First-principles data

Task: estimate the HSE result for tetragonal MnZnSe2 (space group P-4m2, #115) (remark: not the ground state).
Answer: net moment 1.25 μB/atom

Task: estimate the HSE12s result for orthorhombic ScCoAgZn (space group Imm2, #44).
Answer: net moment 0.34 μB/atom

Task: estimate the SCAN result for trigonal Ba3CaFeRuO9 (space group P3m1, #156).
Answer: net moment 0.40 μB/atom

Task: estimate the r²SCAN result for fct CoPt (+1.2% uniaxial strain along [110]).
Answer: net moment 1.22 μB/atom
In the lab, unstrained CoPt (P4/mmm) shows a net moment of 1.2 μB/atom.

Q: What does PBEsol+SOC give for Pd5Mn (space group Cmmm)?
A: The net moment is 0.85 μB/atom.

Task: estimate the SCAN+rVV10 result for trigonal VInSbF6 (space group P3, #143) (+2% biaxial strain in the (0001) plane, other dimensions held).
Answer: net moment 0.33 μB/atom

Task: estimate the optB86b-vdW result for monoclinic NaNiO2 (space group P21/c, #14).
Answer: net moment 0.25 μB/atom

Q: What does B1WC give for Ba2RuInO6 (space group Fm-3m) (+1% biaxial strain in the (111) plane) (remark: not the ground state)?
A: The net moment is 0.30 μB/atom.

Task: estimate the GGA-PBEsol result for orthorhombic Ti3MnAu8 (space group Immm, #71) (remark: doubtful: it relaxed to a cell whose proportions differ from the given one's by over 8%).
Answer: net moment 0.37 μB/atom

Task: estimate the OFR2 result for NiCo3 (space group Pm-3m).
Answer: net moment 1.42 μB/atom

Task: estimate the HSE result for cubic MgHfFe4 (space group F-43m, #216).
Answer: net moment 1.56 μB/atom

Task: estimate the r²SCAN result for trigonal BaMoPO6 (space group P312, #149) (remark: not the ground state).
Answer: net moment 0.11 μB/atom

Task: estimate the AM05 result for Cs2IrClBr5 (space group I4mm).
Answer: net moment 0.12 μB/atom

Q: What does HSE give for rhombohedral Na2CoO2 (space group R-3m, #166)?
A: The net moment is 0.66 μB/atom.

Task: estimate the PBEsol+SOC result for cubic Ni7Ag (space group Fm-3m, #225).
Answer: net moment 0.49 μB/atom

Q: What does optB88-vdW+SOC give for orthorhombic Cr2FeAl (space group Pmmm, #47) (+2.4% biaxial strain in the (001) plane, other dimensions held) (remark: doubtful)?
A: The net moment is 0.24 μB/atom.

Task: estimate the GGA-PBEsol result for rhombohedral Hf2Mn3Fe (space group R-3m, #166).
Answer: net moment 0.55 μB/atom

Q: What does optB88-vdW give for L10 FePt (space group P4/mmm)?
A: The net moment is 1.61 μB/atom.
When it is measured, the net moment is 1.7 μB/atom.

Q: What does GGA-PBEsol give for cubic MnFe2Si (space group Fm-3m, #225) (+1.2% shear strain between [110] and [001])?
A: The net moment is 0.75 μB/atom.
In the lab, unstrained MnFe2Si (Fm-3m) shows a saturation moment per atom of 0.525 μB (magnetization).

Task: estimate the HLE17 result for rhombohedral YCrF6 (space group R-3, #148) (-4.5% biaxial strain in the (0001) plane, other dimensions held).
Answer: net moment 0.38 μB/atom

Task: estimate the GGA-PBEsol result for tetragonal MnAl2Te4 (space group I-42m, #121).
Answer: net moment 0.00 μB/atom

Task: estimate the LDA (VWN) result for rhombohedral La2InFeO6 (space group R-3, #148) (remark: not the ground state).
Answer: net moment 0.50 μB/atom

Task: estimate the r²SCAN result for Sr2Fe3O5 (space group Cmmm).
Answer: net moment 1.14 μB/atom

Q: What does r2SCAN-L give for 2H-VS2 (space group P63/mmc)?
A: The net moment is 0.31 μB/atom.

Q: What does r2SCAN+SOC give for hexagonal TiCd2 (space group P6/mmm, #191)?
A: The net moment is 0.46 μB/atom.

Q: What does PBEsol+SOC give for rhombohedral KLu2FeO6 (space group R-3, #148)?
A: The net moment is 0.30 μB/atom.

Q: What does HSEsol give for tetragonal Fe2Co2PtNi (space group P4/mmm, #123)?
A: The net moment is 1.94 μB/atom.

Task: estimate the LAK result for hexagonal TiAg3 (space group P63/mmc, #194).
Answer: net moment 0.42 μB/atom

Q: What does PBEsol+SOC give for Heusler TaCo2Al (-1.5% uniaxial strain along [110])?
A: The net moment is 0.48 μB/atom.
In experiments on unstrained TaCo2Al (L2_1, Fm-3m), the saturation moment per atom is 0.375 μB.

Task: estimate the AM05 result for rhombohedral WNi4 (space group R-3m, #166) (on the lattice of WPd4).
Answer: net moment 0.41 μB/atom

Task: estimate the BEEF-vdW result for 1T-VSe2 (space group P-3m1, #164) (remark: doubtful: it relaxed to a cell whose proportions differ from the given one's by over 8%).
Answer: net moment 0.26 μB/atom

Task: estimate the optB88-vdW result for orthorhombic NbCo2 (space group Immm, #71).
Answer: net moment 0.51 μB/atom